Within PBE, Ni9Ga (Amm2) is found to have a net spin moment of 0.42 μB per atom.

Within r2SCAN, CaY3Au6 (P4/mmm) is found to have a crystal density of 11.31 g cm⁻³, a decomposition energy (negative if stable) of 68 meV per atom, a cohesive energy (E_coh) of 4.34 eV atom⁻¹ and a D(E_F) of 0.51 per eV per atom.

strontium magnesium molybdate (I4/m) was studied in HSE06, where its net spin moment equals 0.00 μB per atom.

Pd3Se2S4 (C2/c) was studied in r2SCAN, where its formation energy equals -0.31 eV atom⁻¹.

CsInH4 (P4/mmm) was studied in r2SCAN, where its formation energy equals -0.06 eV atom⁻¹.

Within r2SCAN, iron(II) sulfide (P63mc) is found to have a crystal density of 4.92 g cm⁻³ and a cohesive energy (E_coh) of 4.28 eV atom⁻¹. In the lab, FeS (phase not stated) shows a cohesive energy of 792 kJ/mol (heats of formation). In the lab, FeS (troilite, P-62c) shows a density of 4.84 g/cm³.

Mn3Sb2As (C2/c) was studied in r2SCAN, where its crystal density equals 6.62 g cm⁻³, its decomposition energy (negative if stable) equals 20 meV per atom, its cohesive energy (E_coh) equals 3.23 eV atom⁻¹ and its D(E_F) equals 0.42 per eV per atom.

iron(II) oxide (P42/mmc) (double counting: following, kelvin: 600) was studied in PBEsol+DMFT at 600 K, paramagnetic, where its energy gap from paramagnetic DMFT equals 1.1 eV, its largest long-time local moment (z component, paramagnetic DMFT) equals 3.8 Bohr magnetons and its largest single-axis instantaneous local moment from dynamical mean-field theory equals 3.86 Bohr magnetons.

lithium niobate-type magnesium metagermanate was studied in r2SCAN, where its crystal density equals 5.09 g cm⁻³ and its cohesive energy (E_coh) equals 5.09 eV atom⁻¹. Measurements on MgGeO3 (ilmenite, R-3) find a density of 4.97 g/cm³.

Within PBEsol, RbLiMnO2 (Amm2) is found to have a crystal density of 4.09 g cm⁻³.

TlLaAg2Te4 (P4mm) (no spin) was studied in r2SCAN+rVV10, where its crystal density equals 7.69 g cm⁻³, its cohesive energy (E_coh) equals 3.54 eV atom⁻¹ and its D(E_F) equals 0.121 per eV per atom.

1T-Gd2CCl2 (P-3m1) was studied in r2SCAN+rVV10, where its crystal density equals 5.88 g cm⁻³, its decomposition energy (negative if stable) equals 12 meV per atom and its cohesive energy (E_coh) equals 5.55 eV atom⁻¹.

Within r2SCAN+rVV10, BiCmBr6 (P-31c) (remark: the magnetic order is undecided) is found to have a largest atom-resolved magnetic moment of 6.75 Bohr magnetons, a magnetic polarization J of 0.29 T and an energy gain of the FM state over the most stable alternative spin configuration of 0.0 meV per magnetic atom.

Within r2SCAN+rVV10, CsAuCl3 (P4/mbm) (spin-restricted) is found to have a formation energy of -1.24 eV atom⁻¹.

Rb2AgNbS4 (Fddd) was studied in r2SCAN, where its volume equals 30.2 Å3/atom. As measured, it has a volume of 29.60 Å³/atom (diffraction).

SrBe(CN2)2 (I4/mcm) was studied in r2SCAN, where its net spin moment equals 0.00 μB per atom.

GeSiP2N6 (C2/c) was studied in r2SCAN, where its calculated bandgap energy equals 1.80 eV.

Within r2SCAN, FeIr4Al3 (I41/amd) is found to have a volume of 13.5 Å3/atom.

LaCrAsO (P4/nmm) was studied in r2SCAN, where its crystal density equals 6.19 g cm⁻³, its decomposition energy (negative if stable) equals -25 meV per atom, its cohesive energy (E_coh) equals 5.31 eV atom⁻¹ and its D(E_F) equals 0.51 per eV per atom.

Sm2Mg7Sb7 (P-3m1) was studied in r2SCAN, where its volume equals 27.6 Å3/atom.

Within r2SCAN, ThCN (C2/m) is found to have a volume of 17.0 Å3/atom.

Within r2SCAN+rVV10, Na2PaF7 (C2/c) is found to have a calculated bandgap energy of 4.75 eV.

NdAlH6 (R-3) was studied in r2SCAN (remark: 4f moments left out), where its net spin moment equals 0.00 μB per atom.

Zr3RhIr2Sn3 (P-62m) was studied in r2SCAN, where its formation energy equals -0.82 eV atom⁻¹.